Computed values

Cd$_{2}$HgS$_{2}$Se (No. 156), (0001) biaxial strain, ε = -0.8% / r2SCAN / volume per atom: 26.6 Å³/atom
IrSTe (No. 8) / r2SCAN (remark: doubtful: it includes the strain energy of another functional's geometry) / ΔH$_{f}$: -0.33 eV per atom
Mg$_{5}$ZnO$_{6}$ (No. 12), (001) biaxial strain, ε = -1% / PBE / unit-cell edge length a: 13.00 Å / b: 2.987 Å / c-axis lattice parameter: 6.054 Å / mass per unit volume: 4.105 g/cm3 / average nearest-neighbour interatomic distance: 2.104 Å / shortest Mg–X distance (X in the first shell): 2.096 Å
WVSi$_{2}$ (No. 26) / LDA / density of electronic states g(E) within roughly 0.2 eV on either side of the Fermi level: 0.899 states/eV per atom / largest on-site spin moment: 0.001 Bohr magnetons
Ta (No. 229) / PBEsol / density of electronic states g(E) within roughly 0.2 eV on either side of the Fermi level: 1.305 states/eV per atom / mean carrier speed at the Fermi energy: 6.148 10⁵ m/s / isotropic shear modulus μ (Hill approximation): 72.23 GPa / E$_{VRH}$: 194.5 GPa / elastic constant C$_{11}$: 291.4 GPa / elastic constant C$_{12}$: 170.9 GPa [experiment: shear modulus = 69.3 GPa (ultrasonic interferometry at room temperature), Young's modulus = 188 GPa (polycrystal, powder metallurgy, read from smoothed curve), C11 = 267 GPa (bcc, single crystal, 298 K), C12 = 158 GPa (bcc, single crystal)]
ordered ZnS$_{0.5}$Se$_{0.5}$ (No. 156) / PBEsol0 / calculated bandgap energy: 3.05 eV
MoAg (No. 65) / PBE (remark: doubtful: it includes the strain energy of another functional's geometry) / ΔH$_{f}$: 0.52 eV per atom
CsO$_{3}$Cl (No. 160) / PBE (remark: without LO-TO splitting) / highest Γ-point phonon frequency: 877 1/cm
Sc$_{3}$BPb (No. 221) / PBEsol / longitudinal sound velocity v$_{l}$ (polycrystalline): 5.518 km/s / transverse acoustic velocity v$_{T}$ in polycrystalline form: 3.466 km/s / Debye temperature (elastic): 420.0 K
alpha-cristobalite SiO$_{2}$ / rigid-ion Morse (force field) / bulk modulus B$_{0}$: 17 GPa [experiment: bulk modulus = 16.4 GPa (α-cristobalite, 298 K, adiabatic)]
SnSiO4 (P21) / MACE-MPA-0+D3(BJ) (machine-learned potential) / lowest q = 0 optical phonon frequency ν$_{opt}$ (minus sign if imaginary): 82.37 1/cm
NbH (No. 139), (001) plane strained biaxially by +1.5%, remaining dimensions unchanged / rSCAN / density of electronic states g(E) within roughly 0.2 eV on either side of the Fermi level: 0.385 states/eV per atom / mean carrier speed at the Fermi energy: 5.838 10⁵ m/s
Ge2SSe (Pmc21), +3% biaxial strain in the (001) plane, other dimensions held / rev-vdW-DF2 / calculated bandgap energy: 1.13 eV [experiment: unstrained Ge2SSe (alloy, Pnma): band gap = 1.28 eV (optical absorption)]
YHfFe4 (F-43m), no spin / r2SCAN (remark: doubtful: it includes the strain energy of another functional's geometry) / E − E$_{FM}$ (reference started ferromagnetic): 628.9 meV per Fe atom
WHfO$_{4}$ (No. 65), under 8 GPa pressure / r2SCAN+rVV10 / density of electronic states g(E) within roughly 0.2 eV on either side of the Fermi level: 0.650 states/eV per atom
LuLaIr$_{6}$B$_{4}$ (No. 191), uniaxially strained by -1.5% along [0001] / PBE / volume per atom: 13.7 Å³/atom
LaYBr$_{3}$Cl$_{3}$ (No. 174) / r2SCAN / calculated E$_{g}$ (direct): 3.905 eV
In$_{2}$Ga$_{2}$SSe$_{3}$ (No. 156), (0001) biaxial strain, ε = -3% / PBE+D3(BJ) / volume per atom: 25.0 Å³/atom
ordered Cd$_{0.75}$Zn$_{0.25}$Se (No. 156) / PBEsol / volume per atom: 26.8 Å³/atom
ordered Mg$_{0.2}$Zn$_{0.8}$O (No. 166), (0001) plane strained biaxially by -1.5%, remaining dimensions unchanged / MACE-MPA-0 (machine-learned potential) / energy relative to the unstrained structure: 6.044 meV per atom / direction-averaged in-plane stress σ$_{ip}$ (positive for tension): -6.618 GPa
spinel FeCr2S4 (Fd-3m), at 4 GPa / r2SCAN / net magnetic moment μ: 0.29 μB per atom [experiment: FeCr2S4 (spinel, Fd-3m) at ambient pressure: saturation moment per atom = 0.214 μB]
TaSiC$_{2}$ (No. 160) / PBE / ΔH$_{f}$: 0.08 eV per atom
Nb / CHGNet 0.3.0 (machine-learned potential) / bulk modulus B$_{0}$: 132 GPa [experiment: bulk modulus = 170 GPa (bcc)]
MgO / LDA / volume per atom: 9.2 Å³/atom [experiment: volume = 9.35 Å³/atom (300 K, diffraction)]
PbGeTi$_{2}$O$_{6}$ (No. 123) / PBE+U / calculated bandgap energy: 2.30 eV
olivine MnPO$_{4}$ / PBE+U / net magnetic moment μ: 0.67 μB per atom
BeSrF$_{4}$ (No. 59) / LAK / average electron effective mass: 0.56 m0
TaMoN$_{2}$ (No. 164) / PBE / volume per atom: 10.5 Å³/atom
In$_{2}$Hf$_{2}$O$_{7}$ (No. 12) / PBE / Hf-site bond length averaged over the 4 nearest neighbours: 1.978 Å
Ti$_{3}$GeO$_{8}$ (No. 65), (010) plane strained biaxially by +2.4%, remaining dimensions unchanged / PBE / average nearest-neighbour interatomic distance: 1.966 Å / shortest Ge–X distance (X in the first shell): 1.931 Å / distance from germanium to the furthest atom in its first coordination sphere: 2.028 Å
Cd (No. 191) / PET-OMAD-S (machine-learned potential) / lowest q = 0 optical phonon frequency ν$_{opt}$ (minus sign if imaginary): -40.17 1/cm
Al2Mo (Fm-3m) / PET-OMat-S (machine-learned potential) (remark: without LO-TO splitting) / highest Γ-point phonon frequency: 265 1/cm